Computed values

Formula	Symmetry	System	Functional	Remark	Result	measured
Pb₄Se₃S	Pm3̄m	-	GGA-PBE	-	ν_VRH 0.261; longitudinal sound velocity v_l (polycrystalline) 3.286 km s⁻¹; transverse sound velocity v_t of the polycrystalline aggregate 1.868 km s⁻¹; Debye characteristic temperature from elastic data 200.4 K	-
WC-type molybdenum mononitride	-	-	GGA-PBE	-	calculated density 8.997 g/cm^3; average nearest-neighbor distance 2.184 Å; length of lattice vector a 2.869 Å; c 2.847 Å; average distance from the Mo site to its 6 nearest neighbors 2.184 Å	a = 2.87, c = 2.81 Å (Bh); MoN (hexagonal): density 9.2 g/cm³ (298 K)
ScAlN₂	P4/mmm	+0.8% biaxial strain parallel to (110)	GGA-PBEsol	-	lowest zone-center optical phonon frequency (negative if imaginary) 135.3 1/cm	-
InGaS2	-	sheet	PBE0@PBE	-	calculated energy band gap 3.38 eV	-
Sr₂Ca₂Sb₂O	Imm2	-	GGA-PBEsol	without LO-TO splitting	highest-frequency Γ mode without LO–TO splitting 348 1/cm	-
In3PAs2	P3m1	-	GGA-PBEsol	-	calculated density 5.328 g/cm^3; average nearest-neighbor distance 2.591 Å; length of lattice vector a 4.256 Å; c 10.44 Å; average distance from the In site to its 4 nearest neighbors 2.607 Å	-
HfSn₂SiO₈	Cmmm	+3% biaxial strain parallel to (001)	GGA-PBEsol	-	lowest zone-center optical phonon frequency (negative if imaginary) 110.5 1/cm; average high-frequency dielectric constant 4.479; n_∞ (orientational average) 2.116	-
Sb₂TaNbS₈	-	2D form	GGA-PBEsol	-	E_f -0.64 eV/atom	-
MgZn₂S₂Se	Imm2	-	GLLB-SC	-	calculated energy band gap 3.77 eV	-
Zn₂HgS₂Te	P3m1	-	Stillinger-Weber (force field)	without LO-TO splitting	highest-frequency Γ mode without LO–TO splitting 446 1/cm	-
stannous iodide (SnI₂)	-	2D form	GGA-PBEsol	-	VBM depth below vacuum 5.81 eV	-
AuCuSn₂	Pnnm	-1.5% biaxial strain parallel to (100)	PBE+D3(BJ)	-	V/N 20.7 Å3/atom	-
LuMnHg₂	P4/mmm	+1% biaxial strain parallel to (100)	MACE-MPA-0 (machine-learned potential)	-	strain energy E_s 0.993 meV/atom; average in-plane stress (tensile positive) 0.773 GPa	-
MnTe	P63/mmc	at 2 GPa	GGA-PBE	-	average Fermi velocity 3.392 10⁵ m/s; maximum atom-resolved spin moment 3.902 Bohr magnetons	MnTe (P63/mmc): ordered moment 4.62 μB (for Mn, at 2 K, by neutron diffraction, on a single crystal)
HfZrCr₃N₅	Imm2	constrained to the HfZrTi₃N₅ lattice	GGA-PBE	-	magnetization M 0.81 μB per atom	-
In₅PAs₂Sb₂	Cm	(010) plane strained biaxially by -3.6%, remaining dimensions unchanged	PET-OMat-S (machine-learned potential)	-	strain energy E_s 29.38 meV/atom; average in-plane stress (tensile positive) -4.446 GPa	-